Simulation summary

Task: estimate the DD-RSH-CAM result for C$_{10}$H$_{4}$Br$_{2}$N$_{4}$S$_{4}$ in P2$_{1}$/c (at 2 GPa).
Answer: calculated energy gap 2.6 eV

Q: What does DSH give for Ga$_{2}$STe$_{2}$ in Imm2 (-1.5% biaxial strain in the (100) plane)?
A: The calculated energy gap is 2.4 eV.

Q: What does r2SCAN meta-GGA give for Rb2Cu2TiS4 in P42/mcm?
A: The calculated energy gap is 1.9 eV.
Measurements on Rb2Cu2TiS4 (P42/mcm) find a band gap of 2.19 eV (optical absorption).

Q: What does LDA (VWN) give for NiTe in I4/m?
A: The calculated energy gap is 0.0 eV.

Task: estimate the HSE06 hybrid DFT result for Ag3PS4 in I-42m (-2% biaxial strain in the (001) plane).
Answer: calculated energy gap 2.2 eV
Measurements on unstrained Ag3PS4 (Pmn21) find a band gap of 2.43 eV (powder, diffuse reflectance).

Q: What does DFT (PBEsol) give for SrCaZnP$_{2}$ in Cmc2$_{1}$?
A: The calculated energy gap is 0.7 eV.

Task: estimate the DFT-LDA result for LiO in Fm$\bar{3}$m.
Answer: calculated energy gap 0.0 eV
In experiments on LiO (P63/mmc), the optical gap is 3.0 eV (powder, 295 K, UV/Vis diffuse reflectance).

Task: estimate the r2SCAN+rVV10 result for CsGaO$_{2}$ in Fd$\bar{3}$m.
Answer: calculated energy gap 3.9 eV